Computed values

formula	space group	system	theory	result	expt.
ordered Ba0.5Sr0.5LaAu2Sn2	C2/m, no. 12	-	r2SCAN meta-GGA	density of states within about 0.4 eV of the Fermi level 0.477 states/eV per atom; highest zone-centre vibration of the computed cell 163.9 cm⁻¹	-
CaPtN	P4/mmm	-	r2SCAN meta-GGA	resistivity from phonons at 300 K (in the basal plane) 43.22 μΩ cm; resistivity from phonons at 300 K (along c) 1.597 μΩ cm; electrons' mean free path at 300 K 28.32 nm	-
Bi2OS2	P4/nmm, no. 129	+3% (110) biaxial strain	DFT-LDA	computed smallest direct gap 0.782 eV	Bi2OS2 (P4/nmm): optical gap = 0.99 eV (from a Tauc plot that assumes a direct transition, at an unstated temperature, by diffuse reflectance, on a powder)
MnSnF6 (manganese tin fluoride)	P-1, no. 2	-	HSE06 hybrid DFT	net moment 0.00 μB per atom	-